Al3Cu3Ru2 (P-6m2) | LDA | E_form -0.1 eV/atom
cubic ZnS | PET-OMat-S (machine-learned potential) | E_form -0.8 eV/atom [experimental value: formation enthalpy = -1.068 eV/atom (zincblende, 298.15 K)]
GaAlIn2O6 (Cm) | PBEsol (remark: doubtful: it includes the strain energy of another functional's geometry) | E_form -2.0 eV/atom
Nb2Hf2ZrN5 (Imm2) | PBEsol | E_form -1.6 eV/atom
Cu2Mg Laves phase | PBEsol | E_form -0.1 eV/atom [experimental value: formation enthalpy = -33.55 kJ/mol (calorimetry)]
CuInSi2O6 (C2/c) | PBE | E_form -1.9 eV/atom
Sn2Ni3Sb2 (C2/m) | r²SCAN | E_form -0.2 eV/atom
GaAl5P6 (Cm) | PET-OMAD-S (machine-learned potential) | E_form -0.5 eV/atom
PrMnPb2 (P-62m) | PBE | E_form 0.0 eV/atom
VSnSSe3 (P3m1) | MACE-MPA-0 (machine-learned potential) (remark: doubtful: it includes the strain energy of another functional's geometry) | E_form -0.4 eV/atom
Ti2S3Se (Cm) | optB86b-vdW (remark: doubtful: it includes the strain energy of another functional's geometry) | E_form -1.3 eV/atom
NbScBa2Se6 (Fm-3m) | PBEsol | E_form -1.4 eV/atom
Ga4Ni3Pt (Cmmm) | PBE (remark: doubtful: it includes the strain energy of another functional's geometry) | E_form -0.4 eV/atom
MnFePd6 (P4/mmm) | PBE | E_form -0.2 eV/atom
W3TiSe5Te3 (P3m1) | rev-vdW-DF2 | E_form -0.5 eV/atom
cubic double perovskite ReCrSr2O6 | vdW-DF-C09 (remark: doubtful: it includes the strain energy of another functional's geometry) | E_form -2.6 eV/atom
WCr2B3 (C2/m) | PBE | E_form -0.4 eV/atom
rhombohedral AgBiSe2 (R-3m) | vdW-DF-cx | E_form -0.3 eV/atom [experimental value: AgBiSe2 (P-3m1): formation enthalpy = -0.244 eV/atom (298 K, EMF)]
AlOsBa2Se6 (Fm-3m) | MACE-MPA-0 (machine-learned potential) | E_form -0.8 eV/atom
Ti2ZrHfO8 (Pmm2) | PBEsol | E_form -3.3 eV/atom
V4HCl (P-1) | PET-OMat-S (machine-learned potential) | E_form 0.0 eV/atom
Sc2AlN3 (C2/m), C2/m order with 39% unlike pairs | RPBE (remark: doubtful: it includes the strain energy of another functional's geometry) | E_form -1.7 eV/atom
SnHfSr2O6 (I4/m) | optB88-vdW | E_form -3.2 eV/atom
PtPdGe (Amm2) | PW91 (remark: doubtful: it includes the strain energy of another functional's geometry) | E_form -0.4 eV/atom